HfSn2S4Se2 (C2/m), sheet, 2 layers
functional: optB86b-vdW
ionization energy: 6.14 eV

Ca3CrN3 (Cmcm), (001) surface, 5.0 Å film
functional: r2SCAN+rVV10
ionization energy: 3.33 eV

ceria (CeO2), (111) facet, 15.6 Å thick film
functional: r2SCAN meta-GGA
ionization energy: 6.57 eV
measured: CeO2 (Fm-3m): ionisation energy 7.55 eV (film, (111) face, photoelectron spectroscopy)

La3NPBi (P21/m, no. 11), (010) facet, 4.3 Å thick film
functional: vdW-DF-cx
ionization energy: 2.75 eV

CdGeO3 (C2/c), (001) surface, 7.9 Å film
functional: GGA-PBEsol
ionization energy: 6.62 eV

KYO2 (P63/mmc), (11-20) surface, 5.1 Å film
functional: N12-SX
ionization energy: 3.58 eV

MgBaF4 (Cmc21, no. 36), (010) facet, 21.9 Å thick film
functional: HSE12
ionization energy: 9.86 eV

SrScCuSeTe2 (Cmcm), (110) surface, 7.9 Å film
functional: GGA-PBEsol
ionization energy: 4.72 eV

V2Sr3O8 (C2, no. 5), (100) facet, 13.1 Å thick film
functional: r2SCAN meta-GGA
ionization energy: 5.92 eV

rock-salt SnTe (Fm-3m), (11-20) surface, 8.9 Å film
functional: GGA-PBEsol
ionization energy: 4.41 eV

Be2LiNaP2 (P-3m1, no. 164), (11-20) facet, 3.6 Å thick film
functional: HSEsol
ionization energy: 4.63 eV

Ca2N2I (C2/c), (010) surface, 8.1 Å film
functional: r2SCAN meta-GGA
ionization energy: 3.07 eV

BiSb3Se4Te2 (Cm, no. 8), 2D sheet, 2 layers thick
functional: HSE06@PBE
remark: doubtful
ionization energy: 5.62 eV

Ca2ZrO4 (Pbam), (100) surface, 8.5 Å film
functional: HSE06 hybrid DFT
ionization energy: 6.55 eV

Zr2TiS3Se3 (Cm), sheet, 2 layers
functional: HSE06+D3
ionization energy: 6.19 eV

rock-salt AgCl (Fm-3m), (001) surface, 8.2 Å film
functional: GGA-PBEsol
ionization energy: 5.37 eV
measured: AgCl (Fm-3m): ionisation energy 6 eV (photoemission threshold)

InSbSeTe2, neutral Se-site vacancy (V_Se) in a sheet, cell size N_atoms = 35
functional: r2SCAN meta-GGA
remark: doubtful
ionization energy: 5.27 eV

AlGa2ScO6 (C2/c, no. 15), (001) facet, 7.7 Å thick film
functional: GGA-PBEsol
ionization energy: 6.51 eV

HfGeO4 (P-421m, no. 113), (100) facet, 4.6 Å thick film
functional: HSE06 hybrid DFT
ionization energy: 8.88 eV

TaNaOCl4, 2D sheet
functional: SCAN
ionization energy: 8.28 eV

InSiTe3, sheet
functional: GGA-PBEsol
ionization energy: 5.23 eV

PtHf4S10 (C2/m, no. 12), 2D sheet, 2 layers thick
functional: r2SCAN+D3(BJ)
ionization energy: 6.55 eV

Hg2Zn2S3Te (P3m1), (11-20) surface, 8.1 Å film
functional: HISS
ionization energy: 6.01 eV

Sn2HfS3Se3, 2D sheet
functional: GGA-PBEsol
remark: doubtful
ionization energy: 5.93 eV

wurtzite MnTe, (11-20) facet, 8.9 Å thick film
functional: r2SCAN meta-GGA
remark: not the ground state
ionization energy: 4.94 eV
measured: MnTe (P63mc): ionisation energy 5 eV (film, UPS work function plus XPS valence-band maximum)

ReSTe (P-1, no. 2), 2D sheet, 2 layers thick
functional: HSEsol
ionization energy: 5.49 eV

HgCd2O3 (R-3m, no. 166), (11-20) facet, 6.8 Å thick film
functional: vdW-DF2
ionization energy: 5.17 eV

NbNa3Se4 (I-43m, no. 217), (001) facet, 18.4 Å thick film
functional: HSE06 hybrid DFT
ionization energy: 6.26 eV

HfCu2S3 (P21/m, no. 11), (100) facet, 18.1 Å thick film
functional: GGA-PBEsol
ionization energy: 4.94 eV

SnInTe, 2D sheet
functional: DFT-LDA
ionization energy: 4.96 eV

Au2Rb2SeTe (Amm2, no. 38), (010) facet, 14.0 Å thick film
functional: GGA-PBEsol
remark: doubtful: the cells may differ in a second way, such as a distortion that only some of them made, so their differences needn't come from the stated change
ionization energy: 4.51 eV

Sn2O3 (C2/m, no. 12), 2D sheet, 1-layer slab
functional: rVV10
ionization energy: 5.56 eV